{"formula": "WMoTe4", "case": "sheet, +1.5% uniaxial strain in its plane, at right angles to a shortest lattice vector", "xc": "DFT (PBEsol)", "E_vac − E_VBM [eV]": 4.9}
{"formula": "Pb5ZnS4Se2", "sg": "Amm2, no. 38", "xc": "rev-vdW-DF2", "ΔE_f [eV atom⁻¹]": -0.5}
{"formula": "LaGaGe", "sg": "P-6m2", "xc": "DFT (PBE)", "crystal density [g/cm^3]": 6.591, "average nearest-neighbor distance [Å]": 2.776, "lattice parameter a [Å]": 4.341, "lattice parameter c [Å]": 4.342, "average nearest-neighbor distance at the 12-coordinate La site [Å]": 3.316}
{"formula": "ordered Ge0.9Si0.1", "sg": "R3m, no. 160", "case": "under biaxial strain of +1.5% in the (10-10) plane", "xc": "GFN1-xTB (tight binding)", "energy relative to the unstrained structure [meV/atom]": 4.204, "average in-plane stress (σ_xx + σ_yy)/2 (tensile > 0) [GPa]": 1.829}
{"formula": "ordered Cd0.5Hg0.5BrI", "sg": "P-4m2, no. 115", "case": "under biaxial strain of +1.5% in the (001) plane", "xc": "PBE+D3(BJ)", "computed band-gap energy [eV]": 1.2}
{"formula": "NiPd3Ge4", "sg": "Pm, no. 6", "case": "under biaxial strain of +2.4% in the (001) plane", "xc": "DFT (PBEsol)", "average volume per atom [A^3/atom]": 15}
{"formula": "ordered EuS0.5Te0.5", "sg": "P4/mmm, no. 123", "case": "uniaxially strained by +1% along [001]", "xc": "DFT (PBE)", "avg. Fermi velocity v_F [10⁵ m/s]": 1.277, "highest spin moment of any atom [μB]": 6.606, "energy relative to the unstrained structure [meV/atom]": 0.725, "uniaxial tensile stress (negative in compression) [GPa]": 0.989}
{"formula": "ordered W0.5Mo0.5SeTe", "sg": "P-6m2, no. 187", "case": "under biaxial strain of +0.5% in the (0001) plane", "xc": "rev-vdW-DF2", "energy relative to the unstrained structure [meV/atom]": 0.602, "average in-plane stress (σ_xx + σ_yy)/2 (tensile > 0) [GPa]": 0.912}
{"formula": "ordered Hg0.2Cd0.8S", "sg": "R3m, no. 160", "xc": "PET-OMat-S (machine-learned potential)", "ΔE_f [eV atom⁻¹]": -0.5}
{"formula": "Co4GeP", "sg": "P-6m2, no. 187", "xc": "DFT (PBE)", "crystal density [g/cm^3]": 8.587, "average nearest-neighbor distance [Å]": 2.315, "lattice parameter a [Å]": 3.898, "lattice parameter c [Å]": 4.987, "average nearest-neighbor distance at the 11-coordinate P site [Å]": 2.464}
{"formula": "ordered W0.5Mo0.5O3", "sg": "P4/nmm, no. 129", "case": "P4/nmm ordered phase, 100% dissimilar pairs", "xc": "r2SCAN meta-GGA", "average volume per atom [A^3/atom]": 14}
{"formula": "ordered Ga0.5Al0.5N", "sg": "P3m1, no. 156", "case": "under biaxial strain of +1% in the (0001) plane", "xc": "SevenNet-l3i5 (machine-learned potential)", "average volume per atom [A^3/atom]": 11}
{"formula": "Hg6S5Te", "sg": "P3m1, no. 156", "xc": "PET-OMat-S (machine-learned potential)", "B_0 [GPa]": 45}
{"formula": "ordered Cd0.5Mg0.5S0.5Se0.5", "sg": "P3m1, no. 156", "case": "under biaxial strain of +0.5% in the (11-20) plane", "xc": "DFT (PBE)", "orientationally averaged effective hole mass (harmonic average) [m_0]": 0.429, "energy relative to the unstrained structure [meV/atom]": 0.221, "average in-plane stress (σ_xx + σ_yy)/2 (tensile > 0) [GPa]": 0.363}
{"formula": "ordered GeS0.5Se0.5", "sg": "P4/mmm, no. 123", "xc": "optB88-vdW", "average volume per atom [A^3/atom]": 22}
{"formula": "antiperovskite ZnCo3C", "case": "NSP calculation", "xc": "AM05", "computed band-gap energy [eV]": 0.0}
{"formula": "Ga7Te10", "sg": "R32, no. 155", "case": "under biaxial strain of +1% in the (0001) plane", "measured": "unstrained Ga7Te10 (R32): a = 14.323, c = 17.855 Å (diffraction)", "xc": "DFT (PBE)", "lattice parameter a [Å]": 14.86, "lattice parameter c [Å]": 18.10, "crystal density [g/cm^3]": 5.078, "average nearest-neighbor distance [Å]": 2.636, "minimum first-shell distance around Te [Å]": 2.586, "longest Te bond length in the first coordination shell [Å]": 2.724}
{"formula": "InAl5", "sg": "P2/m, no. 10", "case": "uniaxially strained by -1.2% along [001]", "xc": "DFT (PBE)", "longest In bond length in the first coordination shell [Å]": 3.041, "mean transverse normal strain [%]": 0.227}
{"formula": "ordered PdGe0.5Si0.5", "sg": "Pmn21, no. 31", "xc": "DFT-LDA", "electronic DOS in a window of about ±0.2 eV centered on the Fermi energy [states/eV per atom]": 0.234}
{"formula": "MgTaNbO6", "sg": "P-421m, no. 113", "case": "uniaxially strained by -2.4% along [001]", "xc": "DFT (PBEsol)", "average volume per atom [A^3/atom]": 11}
{"formula": "TiPdGe", "sg": "P-62m, no. 189", "xc": "DFT (PBE)", "ΔE_f [eV atom⁻¹]": -0.7}
{"formula": "Hf2V2Si3Ge", "sg": "Pm", "case": "+2.4% biaxial strain in the (001) plane, other dimensions held", "xc": "SCAN", "computed band-gap energy [eV]": 0.0}
{"formula": "Fe2CoPdNi4", "sg": "C2/m, no. 12", "case": "uniaxially strained by -1.5% along [010]", "xc": "EAM (force field)", "average volume per atom [A^3/atom]": 12}
{"formula": "Ga6Te3Se2S", "case": "free-standing 2D crystal", "xc": "r²SCAN+D3(BJ)", "remark": "doubtful", "electron affinity [eV]": 4.0}
{"formula": "MnHgSeTe", "sg": "P3m1, no. 156", "xc": "SevenNet-0 (machine-learned potential)", "remark": "not the ground state", "lowest zone-centre optic mode frequency (negative when imaginary) [cm⁻¹]": 27.14}
{"formula": "AuAlBr4", "sg": "Cmmm, no. 65", "xc": "PBE+D3(BJ)", "crystal density [g/cm^3]": 5.482, "average nearest-neighbor distance [Å]": 2.551, "lattice parameter a [Å]": 8.794, "length of lattice vector b [Å]": 9.878, "lattice parameter c [Å]": 3.791, "average nearest-neighbor distance at the 4-coordinate Au site [Å]": 2.685}
{"formula": "ordered Si0.5Ge0.5O2", "sg": "I-4m2, no. 119", "xc": "rigid-ion Morse (force field)", "average volume per atom [A^3/atom]": 10}
{"formula": "CoCu", "sg": "I41/amd", "xc": "r2SCAN meta-GGA", "net magnetization [Bohr magnetons per atom]": 1.0}
{"formula": "Li2PtOsO6", "sg": "R-3", "case": "-1% biaxial strain in the (0001) plane", "xc": "DFT (PBE)", "electronic DOS in a window of about ±0.2 eV centered on the Fermi energy [states/eV per atom]": 0.421, "energy relative to the unstrained structure [meV/atom]": 1.666, "average in-plane stress (σ_xx + σ_yy)/2 (tensile > 0) [GPa]": -2.284}
{"formula": "Sn5Si3", "sg": "P-43m", "xc": "DFT (PBE)", "Vickers hardness (empirical model) [GPa]": 4.474, "polycrystalline longitudinal sound velocity [km s⁻¹]": 4.328, "aggregate shear-wave velocity V_S [km s⁻¹]": 2.514, "Debye temperature (elastic) [K]": 267.2}
{"formula": "Tb2NiSi2", "sg": "C2/m, no. 12", "xc": "DFT (PBE)", "average volume per atom [A^3/atom]": 19}
{"formula": "CsCl-type LiAg", "sg": "Pm-3m", "case": "+1% uniaxial strain along [110]", "xc": "r²SCAN+D4", "electronic DOS in a window of about ±0.2 eV centered on the Fermi energy [states/eV per atom]": 0.274, "energy relative to the unstrained structure [meV/atom]": 0.214, "uniaxial tensile stress (negative in compression) [GPa]": 0.464}